compound; space group; system; observed; method; result
PbTe; P63/mmc; -3% biaxial strain in the (0001) plane; -; CHGNet 0.3.0 (machine-learned potential); lowest optical phonon at the zone centre (negative if imaginary) 18.43 cm⁻¹
CoMoSi4; R-3m; -; -; MACE-MPA-0 (machine-learned potential); bulk modulus 144 GPa
W4S3Se5; Pm; +2.4% shear strain between [010] and [001]; -; PBE+D3(BJ); calculated smallest direct gap 1.163 eV
8H-SiC; -; +1% uniaxial strain along [1-100]; unstrained SiC (8H, P63mc): band gap 2.86 eV (indirect, exciton gap); HSE06@PBE; calculated band gap 2.62 eV
3R-InAgO2; -; -; -; DFT-r2SCAN; "elastic constant C33 322.6 GPa; elastic constant C44 10.00 GPa; Poisson's ratio (Hill average) 0.384"
BiSbI6; -; 2D sheet, +0.8% biaxial strain in its plane; -; WC; electron affinity 3.93 eV
trigonal Te; P3121; +3% uniaxial strain along [1-100], other dimensions held; -; PBE+D3; "energy relative to the unstrained cell 5.155 meV/atom; uniaxial stress, positive in tension 1.264 GPa"
Ge2ZrTiO6; R3m; -1.2% uniaxial strain along [0001]; -; rSCAN; calculated smallest direct gap 2.920 eV
ZnCd2MgS4; Cm; -; -; DFT-PBEsol; "lattice constant a 14.84 Å; lattice constant b 4.005 Å; lattice constant c 6.953 Å; density 4.027 g/cm³; mean distance to the nearest neighbour 2.406 Å; β of the conventional cell 117.9 °"
Zn5MgO6; Cm; -1.2% biaxial strain in the (001) plane; -; rigid-ion Morse (force field); volume 11.6 Å³ per atom
Sr3P4; Fdd2; -; -; DFT-PBE; mean electron effective mass 0.67 electron masses
BAlN2; P3m1; -; -; DFT-PBEsol; "density 3.345 g/cm³; mean distance to the nearest neighbour 1.663 Å; lattice constant a 2.839 Å; lattice constant c 14.04 Å; mean distance from the B site to its 4 nearest neighbours 1.676 Å"
NiPdAs; P-62m; +2.4% uniaxial strain along [11-20]; -; DFT-PBE; "density of states within about 0.2 eV of the Fermi level 0.679 states/eV per atom; energy relative to the unstrained cell 2.045 meV/atom; uniaxial stress, positive in tension 1.969 GPa"
C54 TiSi2; -; +1% biaxial strain in the (001) plane; -; DFT-r2SCAN; density of states within about 0.2 eV of the Fermi level 0.343 states/eV per atom
ZnCd2SeTe2; P3m1; -; -; revPBE+D3(BJ); "hole mass (harmonic mean over directions) 0.220 m_e; shear modulus (Hill average) 11.95 GPa; Young's modulus (Hill average) 33.17 GPa; elastic constant C11 69.88 GPa; elastic constant C12 40.26 GPa"
TiO2-II; Pbcn; -0.8% uniaxial strain along [001]; unstrained TiO2 (P42/mnm): volume 10.38 Å³/atom (diffraction); Buckingham (force field); volume 10.0 Å³ per atom